First-principles data

Within PBEsol, Mo1 O8 Ru1 Ti1 W1 (Pm) (cell parameters taken from HfMoWTiO8) is found to have a theoretical VBM–CBM gap of 0.00 eV.
Within LDA, Cs2 Se3 (Cmc21) is found to have a theoretical VBM–CBM gap of 0.63 eV.
Within LDA, Fe2P-type Pt2Ge (P-62m) (+0.75% strain applied along the [1-100] axis) is found to have a theoretical VBM–CBM gap of 0.00 eV.
Ge2 Nb1 (I4/mmm) (external pressure of 3 GPa) was studied in PBE, where its theoretical VBM–CBM gap equals 0.00 eV. Experimentally, Ge2 Nb1 (CrSi2 type, P6222) at ambient pressure has a band gap of 0 eV (metallic, no gap).
Ge2 O6 Sn1 Zr1 (R3m) was studied in B3LYP, where its theoretical VBM–CBM gap equals 4.02 eV.
Within PBE0, Cr1 F6 K2 Mg1 (I4/mmm) is found to have a theoretical VBM–CBM gap of 5.20 eV.
rock-salt HfC (-2.4% isotropic strain within the (001) plane) was studied in RPBE, where its theoretical VBM–CBM gap equals 0.00 eV.
Within r2SCAN+D3(BJ), beta-BiI (+1% biaxial strain in (100), no Poisson relaxation) is found to have a theoretical VBM–CBM gap of 0.87 eV. Measurements on BiI (C2/m) find a band gap of 0.12 eV (at 316 K, by angle-resolved photoemission, on a single crystal).